First-principles data

HSE06 predicts that Na2S in No. 225 has a calculated band gap of 3.68 eV.

r2SCAN gives h-BN (uniaxially strained by -1.5% along [0001]) a calculated minimum direct band gap of 4.120 eV. Measurements on BN (hexagonal (layered), P63/mmc) find a smallest direct gap of 6.42 eV (film, 300 K, photocurrent excitation spectroscopy).

r2SCAN gives Pd4SiGe in P-6m2 (at 9 GPa) a calculated band gap of 0.00 eV.

GLLB-SC predicts that S8Sn3Ti in No. 166 (remark: doubtful) has a reciprocal of the direction-averaged inverse hole effective mass of 1.048 m₀.